HfTiV2O8 (space group Cmm2)
functional: DFT (r2SCAN)
volume per atom: 10.7 Å³/atom

GaB₂PAs₂ (space group P3m1)
functional: MACE-MPA-0 (machine-learned potential)
volume per atom: 15.9 Å³/atom

TaNbB2 (space group P21/m), P21/m order with 40% unlike pairs
functional: DFT (PBEsol)
volume per atom: 11.1 Å³/atom

Zn₂SnGeO₆ (space group R3), -0.8% biaxial strain in the (0001) plane
functional: MACE-MPA-0 (machine-learned potential)
volume per atom: 10.7 Å³/atom

WMo₃S₅Se₃ (space group Pm), +3% uniaxial strain along [010]
functional: PET-OMat-S+D3(BJ) (machine-learned potential)
volume per atom: 18.7 Å³/atom

LaYLu₂O₆ (space group P3̄m1)
functional: DFT (PBE)
volume per atom: 15.7 Å³/atom

Li₂AgP (space group P6₃/mmc)
functional: DFT (PBE)
volume per atom: 15.7 Å³/atom

CsPbI₃ (space group P4/mbm)
functional: PET-OMat-S+D3(BJ) (machine-learned potential)
volume per atom: 48.0 Å³/atom
expt.: CsPbI3 (Pnma): volume 44.39 Å³/atom (293 K, diffraction)

AlIn₂GaAs₂P₂ (space group Pmm2)
functional: PET-MAD-S 1.6 (machine-learned potential)
volume per atom: 24.2 Å³/atom

Au4InBi (space group R3)
functional: DFT (PBEsol)
volume per atom: 20.3 Å³/atom

Ge₂BiInS₅ (space group P3m1)
functional: rVV10
volume per atom: 23.5 Å³/atom

ZrSi4N5 (space group R-3m)
functional: MACE-MPA-0 (machine-learned potential)
volume per atom: 11.3 Å³/atom

BaSrHf₂O₆ (space group Fm3̄m), +1.5% biaxial strain in the (001) plane
functional: DFT (PBEsol)
volume per atom: 14.5 Å³/atom

Ti₄AlN₃ MAX phase, +2% biaxial strain in the (0001) plane
functional: WC
volume per atom: 11.5 Å³/atom
expt.: unstrained Ti4AlN3 (P63/mmc): volume 11.33 Å³/atom (diffraction)

α-NiS (space group P6₃/mmc), +2.4% biaxial strain in the (0001) plane
functional: DFT-LDA
volume per atom: 12.7 Å³/atom
expt.: unstrained NiS (P63/mmc): volume 13.71 Å³/atom (300 K, diffraction)

Zn₅In₃ (space group P3m1)
functional: PET-OMat-S (machine-learned potential)
remark: doubtful: it relaxed to a cell whose proportions differ from the given one's by over 8%
volume per atom: 20.3 Å³/atom

TiSn₂S₆ (space group P3̄m1), -0.8% biaxial strain in the (0001) plane
functional: CHGNet 0.3.0+D3(BJ) (machine-learned potential)
volume per atom: 20.8 Å³/atom

Cd₄SSeTe₂ (space group P3m1)
functional: DFT (r2SCAN)
volume per atom: 31.1 Å³/atom

K₄PbTe₃ (space group I4/mcm)
functional: DFT (PBEsol)
volume per atom: 35.2 Å³/atom

Cs₂CuInBr₆ (space group I4/mmm), -0.75% biaxial strain in the (110) plane
functional: PET-OMat-S (machine-learned potential)
volume per atom: 34.9 Å³/atom

ScAlP₂ (space group P3m1)
functional: DFT (PBE)
volume per atom: 23.5 Å³/atom

Ga₅AlP₃As₃ (space group Pmm2), +2% uniaxial strain along [001]
functional: DFT (PBEsol)
volume per atom: 21.6 Å³/atom

MoZrTiN₃ (space group P3m1)
functional: SevenNet-0 (machine-learned potential)
volume per atom: 10.6 Å³/atom

BaSrNi₆ (space group P3m1)
functional: DFT (PBE)
volume per atom: 17.8 Å³/atom

BaTiO3 (space group Amm2), +1.5% uniaxial strain along [010]
functional: DFT (PBEsol)
volume per atom: 13.0 Å³/atom
expt.: unstrained BaTiO3 (Amm2): volume 12.85 Å³/atom (diffraction)

Hf₂SSe₃ (space group P3m1)
functional: PET-OMat-S+D3(BJ) (machine-learned potential)
volume per atom: 23.6 Å³/atom

Sr₃ZrTi₂O₉ (space group P3̄m1), -1.5% uniaxial strain along [0001]
functional: SevenNet-0 (machine-learned potential)
volume per atom: 13.0 Å³/atom

alpha-quartz GeO2 (space group P3221)
functional: LDA+U
volume per atom: 12.4 Å³/atom
expt.: volume 13.53 Å³/atom (diffraction)

Mn₂NCl (space group R3̄m)
functional: DFT (PBE)
remark: not the ground state
volume per atom: 12.7 Å³/atom

rock-salt HfC (space group Fm-3m)
functional: DFT-LDA
volume per atom: 12.0 Å³/atom

AgBiO₂ (space group R3̄m)
functional: PET-MAD-S 1.6 (machine-learned potential)
volume per atom: 18.4 Å³/atom

GeSi₇ (space group R3m)
functional: DFT (PBEsol)
volume per atom: 20.4 Å³/atom